Computed values

compound & space group & case & method & remark & result & measured \\
\hline
FeZn3Te4 & P-42m & - & DFT-HSE06 & - & net moment 0.00 μB/atom & - \\
Sr₂PtAgN & P4/mmm & - & PET-OMAD-S (machine-learned potential) & - & shear modulus (Hill average) 31.01 GPa; Young's modulus (Hill average) 79.97 GPa; elastic constant C11 98.15 GPa; elastic constant C12 16.56 GPa; elastic constant C13 41.67 GPa; elastic constant C33 238.5 GPa & - \\
CaLaCoCu & Amm2 & - & DFT-r2SCAN & - & density of states within about 0.2 eV of the Fermi level 0.720 states/eV per atom & - \\
SiP & R3m & at 1 GPa & PET-MAD-S 1.6+D3(BJ) (machine-learned potential) & - & volume 19.6 Å³/atom & SiP (Cmc21) at ambient pressure: volume = 20.64 Å³/atom (293 K, diffraction) \\
LiAgSO4 & I-4 & - & DFT-r2SCAN & - & lattice constant a 5.085 Å; lattice constant c 7.481 Å; density 3.621 g/cm³; mean distance to the nearest neighbour 1.675 Å & - \\
CuAl2-type FeGe₂ & - & (110)-plane biaxial strain: +2.4% & LAK & - & net moment 0.66 μB/atom & - \\
LiAsN₂ & I4̄2d & - & DFT-r2SCAN & - & mean electron mass 0.42 m_e & - \\
Pd₃In & Pm3̄m & - & DFT (LDA) & - & volume 15.2 Å³/atom & - \\
Sr₂Cd₃O₅ & Immm & - & DFT-PBEsol & - & density of states within about 0.2 eV of the Fermi level 0.091 states/eV per atom & - \\
Cu2SnGeTe4 & Fmm2 & on the lattice of Na2SnGeTe4 & WC & - & computed band gap 0.00 eV & - \\
Cd₃Zn₂Sn & P4/mmm & - & PET-MAD-S 1.6 (machine-learned potential) & - & volume 20.1 Å³/atom & - \\
Cs6AgAu3I2 & I4mm & - & DFT-r2SCAN & - & mean electron mass 0.38 m_e & - \\
LiTaPtHg & F4̄3m & - & DFT-PBEsol & without LO-TO splitting & top optical phonon 390 cm-1 & - \\
La2CuOsSi6 & Amm2 & - & DFT-r2SCAN & - & density of states within about 0.4 eV of the Fermi level 0.311 states/eV per atom; highest zone-centre vibration of the computed cell 407.3 cm⁻¹; energy of mixing from LaCuSi3 and LaOsSi3 in the I4mm structure -23.59 meV/atom & - \\
Sc₅Al₃N₈ & Pmmm & - & DFT-PBEsol & - & lowest optical phonon at the zone centre (negative if imaginary) 144.1 cm⁻¹ & - \\
CaAg2GeS4 & I222 & - & PET-OMat-S (machine-learned potential) & - & lowest optical phonon at the zone centre (negative if imaginary) 29.77 cm⁻¹ & - \\
Ag₂ZnSiTe₄ & I4̄2m & - & DFT-r2SCAN & - & volume 30.0 Å³/atom & - \\
HgS & P63mc & on the lattice of HgSe & DFT-HSE06 & - & computed smallest direct gap 0.286 eV & unstrained HgS (P3221): band gap = 2.0 eV \\
CdCN2 & R-3m & +3% shear strain between [0001] and [11-20] & DFT-HSE06 & without LO-TO splitting & top optical phonon 2088 cm-1 & - \\
Y₂Zn₄AlGa₃ & C222 & - & DFT-PBEsol & - & lowest optical phonon at the zone centre (negative if imaginary) 57.01 cm⁻¹ & - \\
wurtzite InP & P6₃mc & - & DFT-r2SCAN & - & lattice constant a 4.168 Å; lattice constant c 6.843 Å; density 4.704 g/cm³; mean distance to the nearest neighbour 2.555 Å; shortest distance from P to its first shell of neighbours 2.555 Å; longest distance from P to its first shell of neighbours 2.563 Å & InP (P63mc): a = 4.142, c = 6.801 Å (nanostructure, X-ray diffraction); InP (zincblende, F-43m): density = 4.789 g/cm³ \\
ZrCuAl₅ & P4/mmm & - & DFT-r2SCAN & - & phonon-limited resistivity at 300 K 32.7 μΩ cm & - \\
Hf₂NbCN₂ & I4mm & - & DFT-PBEsol & - & density of states within about 0.2 eV of the Fermi level 0.292 states/eV per atom; shear modulus (Hill average) 177.4 GPa; Young's modulus (Hill average) 440.5 GPa; elastic constant C11 506.6 GPa; elastic constant C12 249.4 GPa; elastic constant C13 109.0 GPa & - \\
Mg2AuIn & Fm-3m & - & MACE-MPA-0 (machine-learned potential) & - & lowest optical phonon at the zone centre (negative if imaginary) 51.57 cm⁻¹ & - \\